DFT results

CuAlTe2 (space group I-42d) by PBEsol → ρ_calc 5.333 g/cm3, mean nearest-neighbour distance 2.575 Å, lattice parameter a 6.002 Å, lattice parameter c 11.95 Å, average Cu-site bond length (4 nearest neighbors) 2.553 Å; vs observed: density = 5.47 g/cm³ (chalcopyrite, 298 K), a = 5.96, c = 11.78 Å (experimental value quoted from Hahn et al.)
Sr₃BaS₄ (space group #221) by PBEsol → ρ_calc 3.906 g/cm3, mean nearest-neighbour distance 3.039 Å, lattice parameter a 6.079 Å, Ba–neighbour distance averaged over the 6 closest atoms 3.039 Å, Sr–neighbour distance averaged over the 6 closest atoms 3.039 Å
Heusler SnFe₂Ti (space group #225) by r2SCAN → ρ_calc 8.580 g/cm3, mean nearest-neighbour distance 2.596 Å, lattice parameter a 5.995 Å, average Fe-site bond length (8 nearest neighbors) 2.596 Å; vs observed: a = 6.074 Å (diffraction)
cubic perovskite MgKF₃, ε_biax = +1.6% in the (001) plane by PBEsol → ρ_calc 3.072 g/cm3, mean nearest-neighbour distance 2.169 Å, minimum first-shell distance around Mg 1.979 Å, longest Mg–neighbour distance in the first coordination sphere 2.028 Å, out-of-plane strain normal to (001) -0.857 %; vs observed: unstrained MgKF3 (Pm-3m): density = 3.2 g/cm³
BSb (space group #216) by PBEsol → ρ_calc 6.171 g/cm3, mean nearest-neighbour distance 2.263 Å, lattice parameter a 5.226 Å, average Sb-site bond length (4 nearest neighbors) 2.263 Å
cubic Laves phase Be₂Ta by PBEsol → ρ_calc 9.748 g/cm3, mean nearest-neighbour distance 2.420 Å, lattice parameter a 6.473 Å, average Be-site bond length (6 nearest neighbors) 2.288 Å; vs observed: density = 8.95 g/cm³ (given as specific gravity), a = 6.51 Å (MgCu2 type)
cubic AlP, ε_biax = -2% in the (001) plane by PBEsol → ρ_calc 2.404 g/cm3, mean nearest-neighbour distance 2.352 Å, minimum first-shell distance around Al 2.352 Å, longest Al–neighbour distance in the first coordination sphere 2.352 Å, out-of-plane strain normal to (001) 2.011 %; vs observed: unstrained AlP (cubic, F-43m): density = 2.4 g/cm³ (300 K)
B1 LaS by PBEsol → ρ_calc 5.802 g/cm3, mean nearest-neighbour distance 2.903 Å, lattice parameter a 5.806 Å, average S-site bond length (6 nearest neighbors) 2.903 Å; vs observed: density = 5.75 g/cm³ (293 K), a = 5.84 Å (rock-salt)
3C-SiC (space group #216), ε_biax = +1% in the (110) plane by PBEsol → ρ_calc 3.168 g/cm3, mean nearest-neighbour distance 1.892 Å, minimum first-shell distance around Si 1.892 Å, longest Si–neighbour distance in the first coordination sphere 1.902 Å, out-of-plane strain normal to (110) -0.293 %; vs observed: unstrained SiC (3C, F-43m): density = 3.21 g/cm³
LiAg (space group #141) by PBEsol → ρ_calc 6.146 g/cm3, lattice parameter a 3.913 Å, lattice parameter c 8.102 Å, average Li-site bond length (12 nearest neighbors) 2.800 Å; vs observed: a = 3.961, c = 8.283 Å (powder diffraction); LiAg (CsCl type, Pm-3m): density = 5.99 g/cm³
Hf4CN3 (space group Pm-3m) by PBEsol → ρ_calc 13.76 g/cm3, mean nearest-neighbour distance 2.263 Å, lattice parameter a 4.525 Å, average Hf-site bond length (6 nearest neighbors) 2.263 Å
rock-salt CdTe (space group Fm-3m) by PBEsol → ρ_calc 7.354 g/cm3, mean nearest-neighbour distance 3.003 Å, lattice parameter a 6.007 Å, average Cd-site bond length (6 nearest neighbors) 3.004 Å; vs observed: CdTe (zincblende, F-43m): density = 5.87 g/cm³
zinc-blende CdSe (space group F-43m) by PBEsol → ρ_calc 5.627 g/cm3, mean nearest-neighbour distance 2.637 Å, lattice parameter a 6.090 Å, average Se-site bond length (4 nearest neighbors) 2.637 Å; vs observed: density = 5.74 g/cm³ (zincblende, 300 K), a = 6.05 Å (β (cubic))
half-Heusler SnPdTi by PBEsol → ρ_calc 7.871 g/cm3, mean nearest-neighbour distance 2.654 Å, lattice parameter a 6.130 Å, average Ti-site bond length (4 nearest neighbors) 2.654 Å
WVN (space group #129) by PBEsol → ρ_calc 12.66 g/cm3, mean nearest-neighbour distance 2.090 Å, lattice parameter a 2.970 Å, lattice parameter c 7.398 Å, average distance from the V site to its first coordination shell 2.067 Å
Rb4Br3Cl (space group Pm-3m) by PBEsol → ρ_calc 3.288 g/cm3, mean nearest-neighbour distance 3.390 Å, lattice parameter a 6.780 Å, Cl–neighbour distance averaged over the 6 closest atoms 3.390 Å, Br–neighbour distance averaged over the 6 closest atoms 3.390 Å